At the HSE12 level, TiAu₄ [I4/m] (-3% uniaxial strain along [110]) shows a cell volume per atom of 16.7 Å3/atom. According to HSE06 hybrid DFT, Ca₂YSbO₆ [Fm3̄m] has a cell volume per atom of 13.9 Å3/atom. At the rVV10 level, CH4N2S [Pmc21] shows a cell volume per atom of 10.7 Å3/atom. At the r2SCAN meta-GGA level, Ba₃V₂O₆ [I4/mmm] shows a cell volume per atom of 15.3 Å3/atom. At the rVV10 level, Hf5ZrSe3 [R3] shows a cell volume per atom of 21.8 Å3/atom. At the SevenNet-0 (machine-learned potential) level, ordered Mg₀.₈₇₅Zn₀.₁₂₅ [P6̄m2] (+0.5% uniaxial strain along [1-100]) shows a cell volume per atom of 21.7 Å3/atom. At the r2SCAN meta-GGA level, Na₃Zn [Fm3̄m] shows a cell volume per atom of 27.4 Å3/atom. According to MACE-MPA-0 (machine-learned potential), CsRb₃Pt₂Sb₄ [Amm2] has a cell volume per atom of 37.9 Å3/atom. As measured, unstrained C6Cl4O2 (P21/c) has a volume of 17.01 Å³/atom (100 K, diffraction). According to r2SCAN+D3(BJ), chloranil (C₆Cl₄O₂) (-0.75% biaxial strain in the (001) plane) has a cell volume per atom of 16.5 Å3/atom. According to DFT (PBEsol), Ti₄CN [Cmmm] has a cell volume per atom of 12.4 Å3/atom. At the PET-OMat-S (machine-learned potential) level, Nb7Ni [R-3m] shows a cell volume per atom of 17.5 Å3/atom. According to r2SCAN meta-GGA, SrSnNb₂O₆ [R3m] (at 4 GPa) has a cell volume per atom of 13.8 Å3/atom.